How well do first-principles methods describe Ag25Bi3O18 (P-3)?

Volume
- calculated, r²SCAN+rVV10: 15.55 Å³/atom
- calculated, r²SCAN: 15.87 Å³/atom
- lab: 15.77 Å³/atom (diffraction)